DFT results

compound  space group  measured  functional  electron mass (in the ab plane) [m_e]  electron mass (along c) [m_e]
dicopper oxide (Cu2O)  I41/amd, no. 141  Cu2O (Pn-3m): electron mass 0.96 m_e; Cu2O (cuprite, Pn-3m): electron mass 1 m_e (single crystal, 1.2 K, magneto-absorption up to 32 T with exciton level fit)  r2SCAN meta-GGA  0.55  2.5